Simulation summary

| Compound | Symmetry | Theory | net magnetic moment μ [Bohr magnetons per atom] | lab value |
|---|---|---|---|---|
| double perovskite ReFeMn2O6 | - | r²SCAN+U | 0.0 | saturation moment per atom = 0.5 μB (magnetisation) |
| V3CuSe5 | P1 | r²SCAN+rVV10 | 0.7 | - |